Simulation summary

Cd4Hg2SSe5 in P3m1, -0.8% biaxial strain in the (11-20) plane by mBJ → computed smallest direct gap 0.917 eV
ordered Zr0.5Hf0.5S2 in P-4m2 by PBE0@PBE → computed smallest direct gap 2.568 eV
fluorite-type CoSi2 in Fm-3m, (111) plane strained biaxially by -1.5% by r²SCAN → lattice constant a 5.282 Å, density 5.190 g/cm³, mean distance to the nearest neighbour 2.282 Å, shortest distance from Co to its first shell of neighbours 2.282 Å, longest distance from Co to its first shell of neighbours 2.304 Å, strain normal to the (111) plane 1.231 %; vs measured: unstrained CoSi2 (cubic, Fm-3m): density = 4.9 g/cm³ (298 K); unstrained CoSi2 (fluorite type, Fm-3m): a = 5.376 Å
CdI2-type HfS2 by optB88-vdW → computed smallest direct gap 1.775 eV
GeSiO4 in F-43m by SevenNet-0+D3(BJ) (machine-learned potential) → volume 19.0 Å³/atom
NbTiO4 in P4/mmm, ε_[001] = +1.6%, uniaxial by GGA-PBEsol → density of states within about 0.2 eV of the Fermi level 0.638 states/eV per atom, spin polarisation near the Fermi level 92.11 %, largest spin moment on one atom 0.378 μB, energy relative to the unstrained cell 3.932 meV/atom, uniaxial stress, positive in tension 8.131 GPa
AlB3N4 in Pmm2, at a pressure of 4.5 GPa by B3LYP → computed smallest direct gap 4.650 eV
NbWTe3S, nanosheet by r²SCAN → work function 5.13 eV
LiNbO3-type MgSnO3, at a pressure of 5 GPa by r²SCAN → enthalpy relative to the R32 structure -19.93 meV/atom
HgZnSe2 in R3m, +0.8% biaxial strain in the (11-20) plane by GGA-PBE → strain normal to the (11-20) plane -0.719 %
Sr2CaF6 in Immm, at a pressure of 5 GPa by GGA-PBEsol → computed band gap 7.24 eV
Re3Mn3Pt2 in Amm2 by PET-OMat-S (machine-learned potential) (remark: without LO-TO splitting) → highest zone-center phonon frequency 245 cm-1
In3Sc2AlN6 in P31m by GGA-PBE (remark: doubtful) → hole mass (harmonic mean over directions) 0.576 m_e
wurtzite MgTe in P63mc by PET-OMAD-S (machine-learned potential) → volume 33.3 Å³/atom; vs measured: volume = 32.42 Å³/atom (diffraction)
GaSb in Cmcm, at a pressure of 2 GPa by PET-OMAD-S (machine-learned potential) → volume 22.0 Å³/atom
NaLiSe2 in P-6m2 by r²SCAN → mean electron effective mass 0.31 m_e